Computed values

hexagonal MoReS3Se (space group P-6m2, no. 187) | WC | average DOS within approximately ±0.4 eV of the Fermi level 0.382 states/eV per atom
tetragonal Li2Fe2PAs (space group P4mm, no. 99), (100)-layered antiferromagnetic order | DFT (PBE) | average DOS within approximately ±0.4 eV of the Fermi level 0.555 states/eV per atom | largest on-site spin moment 0.000 μ_B | E − EFM (reference started ferromagnetic) 0.50 meV per Fe atom
hexagonal Na5LiSe6 (space group P-62m, no. 189), under 3 GPa pressure | optB86b-vdW (remark: doubtful: the k-mesh, or the interpolation on it, may be too coarse) | average DOS within approximately ±0.4 eV of the Fermi level 0.289 states/eV per atom
high-temperature V3O5 (space group C2/c), -3% biaxial strain in the (001) plane, other dimensions held | DFT (LDA) | average DOS within approximately ±0.4 eV of the Fermi level 0.741 states/eV per atom | spin polarization near the Fermi level 42.77 % | largest on-site spin moment 1.197 μ_B [experiment: V3O5 (P2/c): ordered moment = 1.28 μB (for V, the largest among four V sites, at 1.5 K, by neutron diffraction, on a powder)]
tetragonal RuIrO4 (space group P-421m, no. 113), (110)-plane biaxial strain: -1.5% | DFT (PBEsol) | average DOS within approximately ±0.4 eV of the Fermi level 0.478 states/eV per atom | E_strain 11.59 meV per atom | average in-plane normal stress (+ tensile, − compressive) -11.76 GPa
monoclinic W3MoSe2Te6 (space group Pm, no. 6) | DFT (LDA) | average DOS within approximately ±0.4 eV of the Fermi level 0.292 states/eV per atom
orthorhombic Ti3VO8 (space group Cmmm, no. 65), (001)-plane biaxial strain: +1.2% | TPSS (remark: doubtful) | average DOS within approximately ±0.4 eV of the Fermi level 0.262 states/eV per atom | spin polarization near the Fermi level 90.48 %
orthorhombic IrNi3Si4 (space group Pmc21, no. 26) | DFT (r2SCAN) | average DOS within approximately ±0.4 eV of the Fermi level 0.270 states/eV per atom
YNi4B (space group P6/mmm), +3.6% biaxial strain in the (10-10) plane | DFT (PBEsol) | average DOS within approximately ±0.4 eV of the Fermi level 0.632 states/eV per atom | E_strain 29.00 meV per atom | average in-plane normal stress (+ tensile, − compressive) 10.48 GPa
monoclinic TiRuCo2Si8 (space group P2/m, no. 10), under 4 GPa pressure | SCAN | average DOS within approximately ±0.4 eV of the Fermi level 0.318 states/eV per atom
monoclinic Ga3NPAs (space group Cm, no. 8), (001)-plane biaxial strain: +1% | DFT (PBEsol) | average DOS within approximately ±0.4 eV of the Fermi level 0.032 states/eV per atom | E_strain 1.795 meV per atom | average in-plane normal stress (+ tensile, − compressive) 1.682 GPa
VMn3O8 (space group Pmmm), +1.5% biaxial strain in the (010) plane | DFT (LDA) | average DOS within approximately ±0.4 eV of the Fermi level 0.353 states/eV per atom | spin polarization near the Fermi level 8.85 % | largest on-site spin moment 2.551 μ_B
monoclinic Sn4S3Se5 (space group Cm, no. 8), keeping the W4S3Se5 lattice | DFT (LDA) | average DOS within approximately ±0.4 eV of the Fermi level 0.423 states/eV per atom
SiSn (space group P-3m1) | DFT (PBEsol) | average DOS within approximately ±0.4 eV of the Fermi level 0.152 states/eV per atom
orthorhombic SrMnCO2 (space group Pmmm, no. 47), +2% strain applied along the [100] axis | DFT (PBE) | average DOS within approximately ±0.4 eV of the Fermi level 0.317 states/eV per atom | largest on-site spin moment 1.890 μ_B
trigonal NbSi7C8 (space group P3m1, no. 156) | GFN1-xTB (tight binding) | average DOS within approximately ±0.4 eV of the Fermi level 0.200 states/eV per atom
tetragonal ZnV2O4, +2.4% strain along [110], no Poisson relaxation | DFT (LDA) | average DOS within approximately ±0.4 eV of the Fermi level 0.707 states/eV per atom | largest on-site spin moment 1.485 μ_B [experiment: unstrained ZnV2O4 (I41/amd): ordered moment = 0.65 μB (for V, 1.8 K, neutron powder diffraction)]
WMoAl10 (space group P312), +6.75% shear strain between [11-20] and [1-100] | DFT (r2SCAN) | average DOS within approximately ±0.4 eV of the Fermi level 0.193 states/eV per atom
ZrAl3-type MnPd3, (110)-layered antiferromagnetic order | DFT (PBE) (remark: doubtful) | average DOS within approximately ±0.4 eV of the Fermi level 0.770 states/eV per atom
cubic ZrNbN2 (space group Fd-3m, no. 227) | DFT (r2SCAN) | average DOS within approximately ±0.4 eV of the Fermi level 0.349 states/eV per atom
SnMo2ReS8 (space group P3m1) | DFT (r2SCAN) | average DOS within approximately ±0.4 eV of the Fermi level 0.229 states/eV per atom
SbTiO3 (space group P4mm) | DFT (LDA) (remark: not the ground state) | average DOS within approximately ±0.4 eV of the Fermi level 0.474 states/eV per atom | largest on-site spin moment 0.358 μ_B
hexagonal ZrCo6Ge6 (space group P6/mmm, no. 191), (0001)-plane biaxial strain: +3% | DFT (PBEsol) | average DOS within approximately ±0.4 eV of the Fermi level 0.810 states/eV per atom
trigonal La2ScIn9 (space group P-3m1, no. 164) | DFT (PBEsol) | average DOS within approximately ±0.4 eV of the Fermi level 0.481 states/eV per atom